{"compound": "Ru6CoCu", "space_group": "Pm-3", "method": "MACE-MPA-0 (machine-learned potential)", "average volume per atom [A^3/atom]": 13.7}
{"compound": "CaIrO3", "space_group": "P6322", "system": "+0.5% biaxial strain in the (0001) plane", "method": "OFR2", "average volume per atom [A^3/atom]": 13.5, "experiment": "unstrained CaIrO3 (Cmcm): volume = 11.29 Å³/atom (2 K, diffraction)"}
{"compound": "Cu2CoAl4", "space_group": "No. 123", "method": "r²SCAN", "average volume per atom [A^3/atom]": 13.6}
{"compound": "CoFe2Si", "space_group": "No. 225", "method": "OFR2", "average volume per atom [A^3/atom]": 10.6}
{"compound": "SrIrGe3", "space_group": "No. 107", "system": "uniaxial [110] strain of +0.75%", "method": "MACE-MPA-0 (machine-learned potential)", "average volume per atom [A^3/atom]": 20.8}
{"compound": "CaFePtSi2", "space_group": "I-4m2", "method": "PET-OMat-S (machine-learned potential)", "average volume per atom [A^3/atom]": 16.3}
{"compound": "YAuO2", "space_group": "P63/mmc", "method": "CHGNet 0.3.0+D3(BJ) (machine-learned potential)", "average volume per atom [A^3/atom]": 16.4}
{"compound": "Sc4Sb2AsP", "space_group": "No. 164", "method": "r²SCAN", "average volume per atom [A^3/atom]": 22.5}
{"compound": "MgCd2Zn4Te7", "space_group": "R3m", "system": "+1.5% biaxial strain in the (0001) plane", "method": "r²SCAN", "average volume per atom [A^3/atom]": 31.8}
{"compound": "CrHg3", "space_group": "No. 139", "method": "HSE", "remark": "not the ground state", "average volume per atom [A^3/atom]": 21.6}
{"compound": "RuWMoO8", "space_group": "No. 8", "system": "-1.5% (100) biaxial strain", "method": "GGA-PBEsol", "average volume per atom [A^3/atom]": 12.9}
{"compound": "Mg5ZnSe3Te3", "space_group": "No. 156", "method": "BLYP", "average volume per atom [A^3/atom]": 31.4}